Calculated properties

| Compound | Space group | Case | Theory | Remark | Result | experiment |
|---|---|---|---|---|---|---|
| chalcopyrite silver selenogallate | I4̄2d, No. 122 | (1 1 0)-oriented surface, 4.2 Å thick film | vdW-DF-C09 | - | specific surface energy 0.4 J/m^2 | - |
| HfO2 | P42/nmc | (100) surface, 7.1 Å film | HSE06@PBE | - | computed lowest direct band-gap energy E_dir 5.658 eV | bulk HfO2 (monoclinic, P21/c): smallest direct gap 5.61 eV (powder, 300 K, diffuse reflectance) |
| spinel cadmium thiochromite | Fd3̄m, No. 227 | - | WC | - | largest local spin magnetic moment μ_spin 2.863 μ_B | ordered moment 3 μB (normal cubic spinel, single crystal, for Cr, 2 K, SQUID magnetometry) |
| Hf₂Ti₄C₃N₃ | P1, No. 1 | - | r2SCAN | - | lattice parameter a 3.115 Å; unit-cell parameter b 5.393 Å; cell length c 8.176 Å | - |
| GeSi₈C₃ | P3m1, No. 156 | - | PBE+D3 | - | near-Fermi-level density of states (DOS, window half-width ≈ 0.4 eV) 0.207 states/eV per atom | - |
| PdSeS | Pca21 | - | r2SCAN | doubtful: it includes the strain energy of another functional's geometry | heat of formation -0.3 eV per atom | - |
| HfSSe | - | atomically thin sheet | LDA | - | CBM depth below vacuum 5.3 eV | - |
| Bi₃SbSe₂Te₄ | Cm, No. 8 | (0 1 0)-oriented surface, 8.6 Å thick film | PBEsol | - | average nearest-neighbour interatomic distance 2.776 Å; vertical distance between the film's topmost and bottommost nuclei 6.857 Å; min. internuclear distance 2.606 Å | - |